DFT results

K2PbF4 (Pbam); r2SCAN; nearest-neighbour bond length d(Pb–F) 2.42 Å; nearest-neighbour bond length d(K–F) 2.63 Å
C2H6Br2SSe (P2_1/c, No. 14); r2SCAN+rVV10; B/G 2.36; longitudinal sound velocity 2.56 km/s; transverse sound velocity 1.34 km/s; Debye-averaged speed of sound 1.49 km/s; ΘD 181 K; minimum lattice thermal conductivity 0.48 W/(m·K)
Sr2Pd2Al (Fdd2); r2SCAN; rigidity modulus 24.2 GPa; Young's modulus E 63.2 GPa; Poisson's ratio (μ) 0.31; theoretical density 5.59 g/cc; bulk modulus 53.7 GPa; Ranganathan–Ostoja-Starzewski anisotropy index 0.16
SrY2GeN4 (Cmcm, No. 63); r2SCAN; a-axis hole effective mass 0.80 m_e; mh* along b 1.6 m_e; mh* along c 1.9 m_e
Tl4Y3NpS8 (R-3m, No. 166); r2SCAN+rVV10; normalized first moment of the occupied Np 5f projected density of states about the VBM -0.38 eV; occupation n_3p per S atom 4.7; normalized first moment of the occupied S 3p projected density of states about the VBM -3.07 eV
Pb3V4O3F19 (Cc, No. 9); r2SCAN+U; mean atomic volume 13.9 Å3/atom
LiNiMnO4 (Imma); r2SCAN+U; me*[100] 1.7 m_e; electron effective mass along b 2.3 m_e; electron effective mass along c 4.1 m_e
VCrP2 (Pmc2_1, No. 26); r2SCAN; C44 155 GPa; C55 140 GPa; C66 82.2 GPa
Fr2Tl2Pb (C2/c, No. 15); r2SCAN; Tl–Tl nearest-neighbor distance 3.17 Å; nearest-neighbour bond length d(Tl–Pb) 3.18 Å; nearest-neighbour bond length d(Fr–Tl) 4.07 Å
Mn2F5 (C2/c); r2SCAN+U; largest spin magnetic moment in an atom-centered sphere 3.80 μB; energy of the most stable non-altermagnetic spin configuration with respect to the most stable altermagnetic one -193 meV per magnetic atom
Cu2Zn(SO3)2·2H2O (P2_1/c, No. 14); r2SCAN; mean atomic volume 10.3 Å3/atom [experiment: volume = 10.44 Å³/atom (293 K, diffraction)]
Bi4V2O11 (C2, No. 5); r2SCAN; mean Bi Bader volume 18.2 Å3; mean V Bader volume 7.1 Å3; mean O Bader volume 13.4 Å3